* Ga₂Ag₂S₃Te in C2, +0.75% biaxial strain in the (010) plane: DFT-PBEsol calculated smallest direct gap 0.714 eV
* ScSb₂Se₂S₂Br in C2/m: r2SCAN+D3(BJ)-ATM (remark: doubtful: it includes the strain energy of another functional's geometry) formation energy -1.00 eV per atom
* Zn₄NiCuPd₆ in I4/mmm: DFT-PBEsol density of states within about 0.4 eV of the Fermi level 0.612 states/eV per atom, highest zone-centre vibration of the computed cell 235.2 cm⁻¹, energy of mixing from Pd3CuZn2 and Pd3NiZn2 in the P4/mmm structure -0.510 meV/atom
* PbIn₂Br₂I₂ in C2/m, +0.8% biaxial strain in the (100) plane: DFT (r2SCAN) longest distance from Pb to its first shell of neighbours 3.232 Å, strain normal to the (100) plane -0.885 %
* RhNaSSe in R3m: PET-MAD-S 1.6 (machine-learned potential) volume 19.3 Å³ per atom
* Ti₄C₃ in Cmmm: vdW-DF-cx calculated band gap 0.00 eV
* Cd₂SiTe₄ in I4̄2m: DFT (r2SCAN) mean electron effective mass 0.19 electron masses
* ScSbO4 in Cmmm: DFT (r2SCAN) calculated band gap 2.25 eV
* Ga₂AgCuSe₄ in I4̄: hybrid DFT (HSE06) volume 23.6 Å³ per atom
* AuGa4AlSb6 in P3m1: r2SCAN+D3(BJ)+SOC formation energy -0.13 eV per atom
* Zn₃Cd₂S₄Se in I4̄m2: MACE-MPA-0+D3(BJ) (machine-learned potential) bulk modulus 67 GPa
* AlNaSe₂O₈ in C2/m: DFT (r2SCAN) density 3.683 g/cm³, mean distance to the nearest neighbour 1.720 Å, lattice constant a 8.072 Å, lattice constant b 5.309 Å, lattice constant c 7.076 Å, β of the conventional cell 92.47 °
* Ba2Ag2S3O in Fmmm: DFT-PBEsol volume 23.1 Å³ per atom
* Pd₂ZrAg in P4/mmm: v2-sregTM density of states within about 0.2 eV of the Fermi level 0.363 states/eV per atom, mean Fermi velocity 5.495 10⁵ m/s
* MgTiZnGa in Pmmm: hybrid DFT (HSE06) transverse speed of sound in a polycrystal 3.453 km/s, elastic Debye temperature 449.9 K
* LaAcCs₂SeS₃ in Pm: PET-MAD-S 1.6 (machine-learned potential) volume 34.3 Å³ per atom
* AlGa₃InSb₅ in Imm2: PET-OMat-S (machine-learned potential) shear modulus (Hill average) 25.17 GPa, Young's modulus (Hill average) 63.00 GPa, Poisson's ratio (Hill average) 0.252, Vickers hardness (empirical estimate) 3.800 GPa, longitudinal speed of sound in a polycrystal 3.860 km/s, transverse speed of sound in a polycrystal 2.223 km/s
* Sc2Te in I4/mmm, +3% biaxial strain in the (001) plane: hybrid DFT (HSE06) density of states within about 0.2 eV of the Fermi level 0.857 states/eV per atom, energy relative to the unstrained cell 16.80 meV/atom, mean in-plane stress, positive in tension 3.581 GPa
* Cu₃Pt in Pm3̄m: HSE12 density of states within about 0.4 eV of the Fermi level 0.216 states/eV per atom
* Al₅PAs₂Sb₂ in R3m: DFT-PBEsol (remark: doubtful) mean electron effective mass 0.14 electron masses
* SnCs₂BrCl₃I₂ in Fmm2, +1% biaxial strain in the (100) plane: DFT (r2SCAN) (remark: without LO-TO splitting) highest zone-center phonon frequency 276 cm⁻¹
* Ti₂Zr₂AsSb in I4mm: DFT (r2SCAN) (remark: without LO-TO splitting) highest zone-center phonon frequency 324 cm⁻¹
* Ag₃Ge in Pm3̄m: PET-OMAD-S (machine-learned potential) shear modulus (Hill average) 21.55 GPa, Young's modulus (Hill average) 60.29 GPa, elastic constant C11 118.2 GPa, elastic constant C12 89.48 GPa, elastic constant C44 28.29 GPa, Poisson's ratio (Hill average) 0.399
* MgAl2O4 spinel in Fd-3m, -0.8% biaxial strain in the (111) plane: MS-B86bl volume 9.6 Å³ per atom [observed: unstrained MgAl2O4 (Fd-3m): volume = 9.45 Å³/atom (diffraction)]